Simulation summary

Formula  Space group  Case  Method  Remark  Result  measured
LiBa2AlSi2  Ibam  -  Boltzmann equation in r2SCAN+rVV10  without scattering by electrons; metallic, and in good metals electrons carry most of the heat; the lattice part leaves out scattering by electrons, so may be too high  r2SCAN Boltzmann-transport lattice thermal conductivity anisotropy (highest/lowest direction) at 300 K 2.01; smallest principal value of the lattice thermal conductivity tensor at 300 K from the Boltzmann transport equation with r²SCAN 2.43 W/m-K; mean phonon thermal conductivity κ_ph at 300 K calculated using r2SCAN with van der Waals corrections 3.93 W/m-K  -
Fe7Al12  P-1  -  r2SCAN meta-GGA  -  enthalpy of formation -0.2 eV per atom  -
Ag4HfTe4  I-42m  -  r2SCAN+rVV10  -  enthalpy of formation -0.3 eV per atom  -
Ti2GeSi3  C2221  -  r2SCAN, from the optical spectrum  -  plasma frequency ω_p of the free electrons 5.15 eV  -
LiSiBO4  I-4  temperature: 300, mass of: Li, mass: 28.0  Boltzmann equation in r2SCAN, with Li's mass set to 28  -  Tr(κ_ph)/3 at T = 300 K from the phonon Boltzmann equation at the r2SCAN level, with one atomic species assigned a different mass 14.87 W/m-K; phonon thermal conductivity κ_ph in the highest-κ direction at 300 K, from the Boltzmann equation with r2SCAN and a modified mass for one element 14.95 W/m-K; lattice thermal conductivity along the least conductive direction at 300 K (BTE, r2SCAN, one element's atomic mass modified) 14.72 W/m-K; κ_lat anisotropy ratio (max/min) at 300 K from the r2SCAN phonon BTE with mass substitution on a single element 1.02; mean phonon thermal conductivity of the isotopically pure crystal at 300 K from the Boltzmann transport equation in r2SCAN, with the mass of one element altered 15.43 W/m-K; mean relative phonon linewidth at 300 K (BTE, r2SCAN, one element's mass changed) 1.31 %  -
In3Al5O12  Ia-3d  -  HSE06 hybrid DFT  -  calculated smallest valence-to-conduction band separation at the same k-point 4.29 eV  -
Cu7Zn9  Pm-3m  -  r2SCAN, from the optical spectrum  -  plasma frequency ω_p of the free electrons 9.28 eV  -
LuNbC2  R-3m  -  DFT (PBEsol)  -  resistivity of a square wire of width 8 nm at 300 K 52.3 micro-ohm cm  -
Zn5Te4Se  Imm2  -  HSE06 hybrid DFT  -  calculated smallest valence-to-conduction band separation at the same k-point 2.10 eV  -
alpha-Zn2SiO4  -  -  HSE06 hybrid DFT  -  enthalpy of formation -2.2 eV per atom  formation enthalpy -1636.7 kJ/mol (298 K)
Mg2HfZr2  I4/mmm  -  r2SCAN meta-GGA  -  net spin moment 0.0 μB/atom  -
CaPd2Al  P63/mmc  -  r2SCAN meta-GGA  -  electrical resistivity due to phonon scattering at 300 K in the direction of highest conductivity (r²SCAN plus any spin-orbit coupling correction) 7.27 micro-ohm cm  -
SmAgAs2  Pnma  -  isotropic Eliashberg theory in r2SCAN  -  r2SCAN superconducting transition temperature from isotropic Eliashberg theory including any spin-orbit correction 0.0 K  -
zinc-blende GaN  F-43m  -  DD-r2SCANH with spin-orbit coupling  -  DD-r2SCANH minimum direct gap minus fundamental gap 0.00 eV  -
LiCuO  I4/mmm  -  r2SCAN meta-GGA  -  average volume per atom 11 Å^3/atom  volume 11.50 Å³/atom (diffraction)
HgZn2S3  Fdd2  -  r2SCANh  without LO-TO splitting  ω_max(Γ) 335 cm-1  -